Simulation summary

formula & space group & case & method & remark & result & experiment \\
\hline
ordered Ga$_{0.75}$Al$_{0.25}$P$_{0.25}$As$_{0.75}$ & Cm, No. 8 & Ge at the Ga position (next to 4 As), 16.7% Ge doping & DFT-PBEsol & - & theoretical largest spacing between adjacent energy levels near the Fermi level 0.494 eV; theoretical E$_{gap}$ (HOMO-LUMO) 0.000 eV & - \\
TiTa(100) surface & Cmmm, No. 65 & 9.7 Å thick film & EAM (force field) & - & E$_{surf}$ 1.9 J m⁻² & - \\
Mg3ZnO4 & P3m1 & (11-20) surface, 4.9 Å film & HSE06@PBE & - & theoretical lowest direct bandgap 3.902 eV & - \\
α-cristobalite SiO$_{2}$(100) surface & P4$_{1}$2$_{1}$2, No. 92 & 7.6 Å thick film & DFT-HSE06 & - & ionization potential 9.4 eV & SiO2 (amorphous): ionisation energy = 9.4 eV \\
ordered AlAs$_{0.25}$P$_{0.75}$ & P$\bar{4}$3m, No. 215 & - & PBE0 & doubtful: it includes the strain energy of another functional's geometry & excess enthalpy over a mechanical mixture of F$\bar{4}$3m AlAs and F$\bar{4}$3m AlP 6.619 meV atom⁻¹ & - \\
ordered W$_{0.5}$Mo$_{0.5}$SSe & P3m1, No. 156 & Fe at the Mo position, site fraction 1/4 & PBE+D3(BJ) & - & theoretical E$_{gap}$ (HOMO-LUMO) 0.000 eV & - \\
ZrScHg$_{6}$ & P$\bar{6}$m2, No. 187 & neutral Sc-on-Hg antisite defect (site 1 of 2), 24 atoms per supercell, pure elements as reference & SevenNet-0 (machine-learned potential) & - & defect formation energy -0.8 eV & - \\
zinc-blende CdTe & F-43m & - & Stillinger-Weber (force field) & - & V/N 34 Å³/atom & volume = 34.01 Å³/atom (diffraction) \\
YAl3N4 & Cm & (010) surface, 6.6 Å film & HSE06@PBE & - & theoretical lowest direct bandgap 3.178 eV & - \\
ZrSiC$_{2}$(11$\bar{2}$0) surface & P6$_{3}$mc, No. 186 & 8.2 Å thick film & DFT-PBE & - & electron affinity χ 2.7 eV & - \\
CsRbPtCl6 & F-43m & - & HSE06@PBE & - & theoretical band gap 3.4 eV & - \\
InAl$_{2}$N$_{2}$P & P3m1, No. 156 & neutral vacant P site, 24-atom supercell & DFT (LDA) & - & electronic density of states near the Fermi level (within about 0.4 eV) 0.127 states/eV per atom & - \\
CuAu-ordered InGaP2 & P-4m2 & - & PET-OMat-S (machine-learned potential) & - & V/N 24 Å³/atom & - \\
hexagonal Li$_{3}$P(11$\bar{2}$0) surface & - & 6.3 Å thick film & DFT-r2SCAN & - & electron affinity χ 2.9 eV & - \\
Ni$_{2}$MnGa & I4/mmm, No. 139 & - & DFT-PBE & - & a 3.804 angstrom; unit-cell edge length c 6.748 angstrom; D$_{calc}$ 8.234 g/cm³; average nearest-neighbor distance 2.542 angstrom; minimum interatomic distance 2.542 angstrom & a = 3.852, c = 6.58 Å (non-modulated tetragonal martensite); Ni2MnGa (L21, Fm-3m): density = 8.09 g/cm³ (powder, X-ray density from cell 5.835 A, X-ray diffraction) \\
pyrite-type ZnSe2 & Pa-3 & (110) surface, 8.8 Å film & DFT-PBEsol & - & E$_{surf}$ 0.4 J m⁻² & - \\